Calculated properties

Task: estimate the r²SCAN result for ordered Zn0.5Cd0.5SnP1.5As0.5 in P1, No. 1 (biaxially strained by +1% in the (001) plane) (remark: without LO-TO splitting).
Answer: top optical phonon 339 cm⁻¹

Q: What does PET-MAD-S 1.6 (machine-learned potential) give for ordered Si1.5Ge0.5C3 in Cm, No. 8 (biaxially strained by -1.5% in the (100) plane) (remark: without LO-TO splitting)?
A: The top optical phonon is 1001 cm⁻¹.

Task: estimate the r²SCAN result for hafnium oxide (HfO2) in Pa-3, No. 205 (remark: without LO-TO splitting).
Answer: top optical phonon 698 cm⁻¹
When HfO2 (P21/c) is measured, the highest zone-centre phonon is 773 cm⁻¹ (Raman scattering).

Task: estimate the GGA-PBEsol result for TaTi3Au2 in Amm2 (remark: without LO-TO splitting).
Answer: top optical phonon 292 cm⁻¹